Computed values

HSE06 gives GaRb$_{2}$F$_{7}$ in P4/mmm (remark: without LO-TO splitting) a highest phonon wavenumber at q = 0 (without LO–TO splitting) of 635 cm^-1.

r2SCAN gives BeCO$_{3}$ in Cmc2$_{1}$ an E$_{form}$ of -1.87 eV per atom. Experimentally, BeCO3 (phase not stated) has a formation enthalpy of -1024 kJ/mol, or -2.123 eV/atom.

r2SCAN predicts that LiRhS2 in P-3m1 has a theoretical minimum direct band gap of 1.29 eV.

PBEsol, quasi-harmonic to first order predicts that Os$_{2}$PrSi$_{2}$ in I4/mmm has an average linear thermal expansion coefficient at 300 K (PBEsol) of 6.6 ×10⁻⁶ K⁻¹, an average linear thermal expansion coefficient from 300 to 1000 K calculated with PBEsol of 7.1 ×10⁻⁶ K⁻¹ and a thermodynamic Gruneisen parameter γ$_{th}$ from PBEsol at T = 300 K of 1.44.

PBE predicts that AgPd$_{2}$Ra$_{2}$ in Immm has a V/N of 29.1 Å3/atom.

PBEsol predicts that CuPtBa$_{2}$ in P6$_{3}$/mmc (wavelength: 633, thickness: 10) has a CIELAB chroma of 6, an α$_{sol}$ (flat surface) of 53 %, a T$_{vis}$ (10 nm film) of 42 % and a photon-energy span of the hyperbolic band of 0.00 eV.

r2SCAN predicts that BeMgNaF$_{5}$ in C2/c has an E$_{form}$ of -3.53 eV per atom.

r2SCAN gives Ba2LuBiO6 in Fm-3m a shear modulus G of 82 GPa and a Young's modulus E of 205 GPa.

derived from perturbation theory for the dielectric response (r²SCAN) gives GaTeCl in Pnnm a partial birefringence n$_{g}$ − n$_{m}$ of 0.211.

r²SCAN, of the electrons alone, at long wavelengths predicts that SnHgTl$_{2}$Te$_{4}$ in I$\bar{4}$2m has a Δn of 0.295 and an index of refraction of 3.710.

PBEsol predicts that ThLa$_{4}$ in R$\bar{3}$m has a ξ$_{0}$ (clean limit) of 32 nm, a product λ⟨ω²⟩ of EPC constant and mean square phonon frequency of 72 meV², a superconducting gap variation over the Fermi surface of 25 %, a clean-limit London penetration depth of 74 nm and a logarithmic average phonon frequency ω$_{log}$ of 7.0 meV.

HSE06 predicts that 6R-PbI2 in R-3m has a theoretical bandgap energy of 2.95 eV. As measured, PbI2 (P-3m1) has a band gap of 2.3 eV.

r2SCAN gives ZnCsPO$_{4}$ in Pnma a net magnetic moment μ of 0.00 μB/atom.

an independent-particle absorption spectrum (r²SCAN, shifted to G0W0's gap) gives TiInO$_{3}$ in P$\bar{3}$1m a theoretical absorption onset offset E$_{onset}$ − E$_{g}$ of 0.79 eV.

r2SCAN predicts that Mg$_{2}$Yb in Fd$\bar{3}$m has a V/N of 26.8 Å3/atom. Experimentally, Mg2Yb (P63/mmc) has a volume of 28.33 Å³/atom (diffraction).

r2SCAN gives TaSiS in P4/nmm a net magnetic moment μ of 0.00 μB/atom.